## In₅Al₂As₄Sb₃ (No. 160)
SevenNet-l3i5 (machine-learned potential) results
B0: 46 GPa

## RuNi₇ (No. 225)
r²SCAN results
electronic DOS in a window of about ±0.2 eV centered on the Fermi energy: 1.003 states/eV per atom
spin polarization around the Fermi energy: -66.36 %
highest spin moment of any atom: 1.550 μ_B

## BaSr₂CaSe₂S₂ (No. 10)
SG4 results
direction-averaged hole mass mh (harmonic mean): 0.452 m_e

## CrSiTe₃ (No. 148), +2.4% uniaxial strain along [1-100]
rVV10 results
lowest Γ-point phonon frequency excluding acoustic modes (imaginary reported as negative): 74.91 cm⁻¹

## ZnSnF₆ (No. 225)
PBEsol+D3(BJ)-ATM results
me*: 0.43 m_e

## Mg2SbN (R-3m)
LDA results
B0: 82 GPa

## GeSSe (No. 24)
HSE06 results
calculated minimum direct band gap: 3.026 eV

## α-VIr, -1% uniaxial strain along [100]
SG4 results
mean atomic volume: 13.3 Å3/atom
lab value: unstrained VIr (Cmmm): volume = 13.67 Å³/atom (diffraction)

## Ni4AuSn3 (P4/mmm)
HSE12s+SOC results
calculated band gap: 0.00 eV

## Pt₃Cu (No. 123)
r2SCAN+SOC results
mean atomic volume: 14.4 Å3/atom

## TaAsO₅ (No. 129), -3.6% uniaxial strain along [110]
GGA-PBEsol results
static dielectric constant ε0: 15.9

## AlN (Fm-3m), +2.4% biaxial strain in the (001) plane
r²SCAN results
lowest Γ-point phonon frequency excluding acoustic modes (imaginary reported as negative): 369.4 cm⁻¹
orientation-averaged phonon thermal conductivity at 300 K: 56.91 W m-1 K-1
lattice thermal conductivity perpendicular to the c axis at 300 K: 52.12 W m-1 K-1
lattice contribution to the c-axis thermal conductivity at 300 K: 66.48 W m-1 K-1
isotopically pure lattice thermal conductivity κ_pure at 300 K, averaged over x, y and z: 56.94 W m-1 K-1
lab value: unstrained AlN (P63mc): thermal conductivity = 285 W/(m K) (300 K), thermal conductivity = 170 W/(m K) (packaging ceramic); unstrained AlN (wurtzite, P63mc): thermal conductivity = 2.5 W/(cm K) (single crystal, 300 K)

## WMoNiAl (No. 216)
HSE06 results
longitudinal sound velocity vl (polycrystalline): 5.443 km/s
speed of sound (shear waves, polycrystal): 2.539 km/s
Debye temperature ΘD from the average sound velocity: 352.4 K

## VMo₅Ge₂ (No. 115), on the lattice of TiMo5Ge2
MS-B86bl results
electronic DOS in a window of about ±0.2 eV centered on the Fermi energy: 0.537 states/eV per atom

## BaCaSi4 (C2221)
GGA-PBEsol results
electronic DOS in a window of about ±0.4 eV centered on the Fermi energy: 0.232 states/eV per atom
Voigt–Reuss–Hill shear modulus: 30.78 GPa
aggregate Young's modulus Y (VRH): 79.26 GPa
highest phonon frequency at q = 0 for the cell used in the calculation: 436.9 cm⁻¹
energy relative to the composition-weighted average of BaSi₂ and CaSi₂ in their P4332 forms: 6.313 meV atom⁻¹
Voigt-Reuss-Hill Poisson ratio ν_VRH: 0.287

## IrSb (P63/mmc), +2.4% uniaxial strain along [1-100]
MACE-MPA-0 (machine-learned potential) results
lowest Γ-point phonon frequency excluding acoustic modes (imaginary reported as negative): 70.81 cm⁻¹

## Cu₃Si₂ (No. 166)
SevenNet-l3i5 (machine-learned potential) results
mean atomic volume: 12.4 Å3/atom

## SrAuPdSi2 (I-4m2)
r²SCAN results
electronic DOS in a window of about ±0.2 eV centered on the Fermi energy: 0.419 states/eV per atom
Drude ħω_p (rms average over x, y and z): 5.365 eV
intraband plasma frequency ωp (E ∥ ab): 5.078 eV
free-carrier plasma energy in the c direction: 5.897 eV
orientation-averaged ρλ product: 12.88 10⁻¹⁶ Ω m²
in-plane ρλ product: 14.13 10⁻¹⁶ Ω m²

## CdSiS₃ (No. 148)
PET-OMat-S+D3(BJ) (machine-learned potential) results
lowest Γ-point phonon frequency excluding acoustic modes (imaginary reported as negative): 46.40 cm⁻¹

## SnGeBi₂Te₅ (No. 160)
LDA results
remark: doubtful: it includes the strain energy of another functional's geometry
formation enthalpy: -0.17 eV atom⁻¹

## ordered Sn₀.₅Ge₀.₅ (No. 53), -1% uniaxial strain along [010]
BLYP results
electronic DOS in a window of about ±0.2 eV centered on the Fermi energy: 0.096 states/eV per atom

## Ta₃Mn₃Ir₃Al₂Tl (No. 44), -1.5% biaxial strain in the (001) plane
PET-OMat-S (machine-learned potential) results
mean atomic volume: 14.7 Å3/atom

## Y5Si2O12 (C2/m)
BEEF-vdW results
electronic DOS in a window of about ±0.4 eV centered on the Fermi energy: 0.537 states/eV per atom

## Ti4ZrN4 (I4/m), on the lattice of Hf4ZrN4
GGA-PBEsol results
avg. NN distance rNN: 2.076 angstrom
Ti-site bond length averaged over the 5 nearest neighbours: 2.212 angstrom